Computed values

* VFe₂Al [Fm3̄m, no. 225], neutral Fe antisite on the Al site (Fe_Al), 32-atom cell: PBEsol mean radial displacement of the defect's first coordination shell (positive outward) -0.017 Å, maximum displacement of a host atom from its unrelaxed position 0.017 Å
* BiSb₃Te₆ [Cm, no. 8], neutral Bi antisite on the Sb site (Bi_Sb) (site 3 of 3), 30-atom cell: r2SCAN D(E) averaged from about 0.4 eV below to about 0.4 eV above E_F 0.115 states/eV per atom
* Ba₂Ge [Pnma, no. 62]: r2SCAN unit-cell parameter a 8.475 Å, lattice parameter b 5.439 Å, c lattice constant 10.13 Å; vs lab value: a = 8.38, b = 5.48, c = 10.04 Å (diffraction, on the paper's own axes)
* GaAlSbP [P3m1]: PBE+D3(BJ) D(E) averaged from about 0.4 eV below to about 0.4 eV above E_F 0.073 states/eV per atom
* rocksalt PbSe [Fm3̄m, no. 225], (001) surface, 18.5 Å film: PBEsol theoretical smallest valence-to-conduction band gap at the same k-point 0.676 eV; vs lab value: bulk PbSe (rocksalt, Fm-3m): smallest direct gap = 0.29 eV (300 K)
* rhombohedral Bi2Se3 [R-3m], sheet, 1 layer: PET-OMAD-S+D3(BJ) (machine-learned potential) ΔE_f -0.27 eV atom⁻¹
* MoSeTe [R3m, no. 160], sheet, 1 layer: PET-OMAD-S+D3(BJ) (machine-learned potential) cleavage energy E_cl 1.01 J/m²
* LiInS₂ [R3m, no. 160], (112̄0) surface, 7.5 Å film: HSE06@PBE ionization energy 7.08 eV
* Mo6C5 [C2/m], (110) surface, 8.9 Å film: PBE work function Φ 4.06 eV
* K₂Bi₃Pb [R3̄m, no. 166]: PBEsol (remark: doubtful: the cell and its end members may not have kept one structure) excess enthalpy over a mechanical mixture of Fd3̄m KBi₂ and Fd3̄m KPb₂ -0.196 meV per atom
* TlGa₃Ge₄Te₄ [P1, no. 1], Zn substitutional on Ga (Zn_Ga) (site 2 of 3), 1 in 6: PBE+D3(BJ) unit-cell parameter a 4.108 Å, lattice parameter b 7.125 Å, c lattice constant 11.78 Å, doped-site bond distance d_avg, averaged over the 4 nearest neighbours 2.593 Å, ΔV_atom/V_atom -1.302 %
* KYPt₂P₂ [Pmm2, no. 25], neutral P vacancy (V_P) (site 1 of 2), 24-atom cell: PBE D(E) averaged from about 0.4 eV below to about 0.4 eV above E_F 0.455 states/eV per atom
* B20 CoSi [P213], (001) surface, 6.6 Å film: CHGNet 0.3.0 (machine-learned potential) E_surf 0.95 J/m²
* Ga₃Al₃P₅As [P3m1, no. 156], neutral Ga vacancy (V_Ga) (site 3 of 3), 36-atom cell: r2SCAN (remark: doubtful: the moment doesn't fit the electron count, so bands are partly filled on this k-mesh) theoretical largest energy gap near the Fermi level 1.108 eV, theoretical energy gap between occupied and unoccupied states 0.000 eV
* TiOBr [Pmmn, no. 59], sheet, 2 layers: r2SCAN D(E) averaged from about 0.2 eV below to about 0.2 eV above E_F 0.519 states/eV per atom
* Pt₂Al₃, (10-10) film, about 11 Å thick, with Ti for the outermost Al: PBEsol theoretical bandgap energy 0.00 eV
* vacancy-ordered double perovskite Cs2WCl6 [Fm-3m], (110) surface, 14.3 Å film: PBEsol D(E) averaged from about 0.2 eV below to about 0.2 eV above E_F 1.421 states/eV per atom
* NiPS₃ [C2/m, no. 12], Bi substitutional on S (Bi_S) (site 1 of 2), 1 in 18: PBE+D3(BJ) (remark: doubtful) total magnetic moment per cell 0.169 μB, max. atomic spin moment m_s 1.054 μB
* SnSiO₄ [I4̄, no. 82], (100) surface, 5.3 Å film: PBE ionization energy 7.69 eV
* Ga₂PAs [Pm, no. 6], Se substitutional on As (Se_As) (site 1 of 3), 1 in 6: r2SCAN theoretical largest energy gap near the Fermi level 1.263 eV, theoretical energy gap between occupied and unoccupied states 0.000 eV; vs lab value: undoped Ga2PAs (alloy, F-43m): band gap = 2.0 eV (300 K)
* BaCdSbF [P4/nmm, no. 129], (100) surface, 4.6 Å film: PBEsol ionization energy 3.57 eV
* ZnCdNi₄O₈ [F4̄3m, no. 216]: PBEsol ΔE_f -0.95 eV atom⁻¹
* Hf4C3N [Pm-3m]: LAK D(E) averaged from about 0.4 eV below to about 0.4 eV above E_F 0.151 states/eV per atom
* Li₄Nb₃Mn₃Te₂O₁₆ [Cm, no. 8], neutral Li vacancy (V_Li) (site 2 of 4), 28-atom cell: PBE (remark: not the ground state) total magnetic moment per cell 15 μB, max. atomic spin moment m_s 4.009 μB
* LiSi₂N₃ [Cmc2₁, no. 36], (110) surface, 9.2 Å film: PBE0@PBE ionization energy 6.71 eV
* HfZr2N3 [P-3m1], Na substituting for Hf, 25% Na: WC D(E) averaged from about 0.4 eV below to about 0.4 eV above E_F 0.292 states/eV per atom
* Nb₄Zn₂AgAl₆Si₃ [Pmm2, no. 25]: PBEsol mass density 5.801 g/cc, mean NN distance 2.624 Å, unit-cell parameter a 3.705 Å, lattice parameter b 7.572 Å, c lattice constant 8.739 Å, average bond length from Zn to its 12 closest atoms 2.775 Å
* HfRh3 [Pm-3m], (111) surface, 9.1 Å film: PBE D(E) averaged from about 0.2 eV below to about 0.2 eV above E_F 1.039 states/eV per atom
* ScAlN₂ [R3̄m, no. 166], (112̄0) surface, 6.0 Å film: LDA ionization energy 4.29 eV
* anti-NiAs-type NbN, (112̄0) surface, 4.5 Å film: r²SCAN+D3(BJ) D(E) averaged from about 0.2 eV below to about 0.2 eV above E_F 0.640 states/eV per atom
* Sc₂ZrAs₂Se₂ [Pmmm, no. 47], S substitutional on Se (S_Se) (next to 2 Sc and 2 Zr), 1 in 8: LDA D(E) averaged from about 0.4 eV below to about 0.4 eV above E_F 0.361 states/eV per atom
* SiGeO₄ [P2₁, no. 4]: r2SCAN unit-cell parameter a 4.951 Å, lattice parameter b 8.375 Å, c lattice constant 5.083 Å, mass density 2.967 g/cc, mean NN distance 1.631 Å, β (conventional cell) 119.0 °